Computed values

| Formula | Space group | Case | Functional | Remark | Result | experiment |
|---|---|---|---|---|---|---|
| Sc2GeSb2Te7 | #164 | - | rVV10 | - | calculated largest Eg near the Fermi energy 0.331 eV; calculated energy gap between occupied and unoccupied states 0.331 eV | - |
| ordered ZrS0.5Se1.5 | - | point defect Cl_Se (site 3 of 3) in a sheet, 1 out of 18 | HSE06 | doubtful: the k-mesh, or the interpolation on it, may be too coarse | calculated largest Eg near the Fermi energy 1.298 eV | - |
| IrTaSi | #216 | - | HSEsol | - | calculated largest Eg near the Fermi energy 1.401 eV; calculated energy gap between occupied and unoccupied states 1.401 eV | - |
| ZnTa2O6 (zinc tantalate) | #136 | - | OFR2 | - | calculated largest Eg near the Fermi energy 2.938 eV; calculated energy gap between occupied and unoccupied states 2.938 eV | ZnTa2O6 (Pbcn): band gap 4.36 eV |
| ZrBrCl | - | isolated sheet | HSE06 | - | calculated largest Eg near the Fermi energy 1.089 eV; calculated energy gap between occupied and unoccupied states 1.089 eV | - |
| In2Li2SiS6 | #9 | point defect Vac_In (q = 0) (site 2 of 2), periodic cell with 44 atoms | r²SCAN+D4 | - | calculated largest Eg near the Fermi energy 1.918 eV; calculated energy gap between occupied and unoccupied states 0.411 eV | undoped In2Li2SiS6 (Cc): band gap 3.61 eV |
| wolframite-type nickel molybdate | - | point defect Ir_Mo, 1 out of 4 | HISS | not the ground state; doubtful: the cell isn't fully relaxed | calculated largest Eg near the Fermi energy 2.700 eV; calculated energy gap between occupied and unoccupied states 2.700 eV; M_tot per cell 5 Bohr magnetons; maximum spin magnetic moment on a single atom 1.756 Bohr magnetons | undoped NiMoO4 (P2/c): band gap 1.7 eV (polycrystal, 295 K, optical reflectance edge) |
| Cd5ZnS4Se2 | Pmm2 | Al substituting for Cd (next to 2 S and 2 Se), 1 in 20 | PBEsol | - | calculated largest Eg near the Fermi energy 0.828 eV; calculated energy gap between occupied and unoccupied states 0.000 eV | - |
| AlAuS2 | #13 | point defect Vac_S (q = 0), periodic cell with 32 atoms | HSE06 | - | calculated largest Eg near the Fermi energy 1.939 eV; calculated energy gap between occupied and unoccupied states 1.939 eV | - |
| 2H-molybdenum ditelluride | - | - | HSE06 | - | calculated largest Eg near the Fermi energy 1.190 eV; calculated energy gap between occupied and unoccupied states 1.190 eV | band gap 1.0 eV (single crystal, resistivity versus temperature) |
| Zn3Sr4F14 | #189 | - | HSE06 | - | calculated largest Eg near the Fermi energy 7.337 eV; calculated energy gap between occupied and unoccupied states 7.337 eV | - |
| R-phase bismuth ferrite | - | point defect Li_Bi, 1 out of 8 | HSE06 | - | calculated largest Eg near the Fermi energy 1.815 eV; calculated energy gap between occupied and unoccupied states 1.815 eV; M_tot per cell 2 Bohr magnetons; maximum spin magnetic moment on a single atom 4.072 Bohr magnetons | - |
| ordered Ga0.75Al0.25P0.5As0.5 | #115 | point defect Te_As, 1 out of 8 | HSE06 | - | calculated largest Eg near the Fermi energy 1.758 eV; calculated energy gap between occupied and unoccupied states 0.000 eV | - |
| NbVO5 | Pnma | H substituting for O (site 3 of 4), 1 in 20 | r2SCAN | doubtful: the moment doesn't fit the electron count, so bands are partly filled on this k-mesh | calculated largest Eg near the Fermi energy 2.271 eV; calculated energy gap between occupied and unoccupied states 0.000 eV | - |
| Mg2SrH6 | #162 | - | MVS | - | calculated largest Eg near the Fermi energy 3.639 eV; calculated energy gap between occupied and unoccupied states 3.639 eV | - |
| Sr₂SnO₄ (strontium orthostannate) | P4₂/ncm | rhenium-for-tin substitution, 1 in 4 | TASK | doubtful | calculated largest Eg near the Fermi energy 2.119 eV | undoped Sr2SnO4 (Cmce): optical gap 4.6 eV (roughly, at an unstated temperature, by optical absorption) |
| Al3P2As | #115 | point defect Vac_Al (q = 0) (site 2 of 4), periodic cell with 48 atoms | HSE06 | doubtful: the cell, or its vacuum, may be too small for this result | calculated largest Eg near the Fermi energy 1.440 eV | - |
| ordered In0.75Al0.25P0.5As0.5 | #156 | point defect Se_As (next to 4 In), 1 out of 8 | HSE06 | - | calculated largest Eg near the Fermi energy 1.036 eV; calculated energy gap between occupied and unoccupied states 0.000 eV | - |
| layered perovskite NiRb2F4 | - | - | HSE06 | doubtful | calculated largest Eg near the Fermi energy 6.260 eV | - |
| Zr3GeO8 | #121 | point defect Ti_Ge, 1 out of 4 | HISS | - | calculated largest Eg near the Fermi energy 6.316 eV; calculated energy gap between occupied and unoccupied states 6.316 eV | - |
| Ti4Pd3CaO12 | #204 | vanadium substitutional on Ti, 1 out of 8 | PBE0 | - | calculated largest Eg near the Fermi energy 1.006 eV; calculated energy gap between occupied and unoccupied states 0.000 eV; M_tot per cell 1 Bohr magnetons; maximum spin magnetic moment on a single atom 1.032 Bohr magnetons | - |
| KNaRu2O6 | C2/c | Sr substituting for K, 1 in 4 | HSE06 | not the ground state; doubtful: two programs disagree under PBEsol | calculated largest Eg near the Fermi energy 1.154 eV; M_tot per cell 7 Bohr magnetons | - |
| WCaSr2N4 | #31 | - | DD-RSH-CAM | - | calculated largest Eg near the Fermi energy 3.752 eV; calculated energy gap between occupied and unoccupied states 3.752 eV | - |
| TaLaNaKO5 | #129 | point defect Nb_Ta, 1 out of 4 | HSE06 | - | calculated largest Eg near the Fermi energy 5.146 eV; calculated energy gap between occupied and unoccupied states 5.146 eV | - |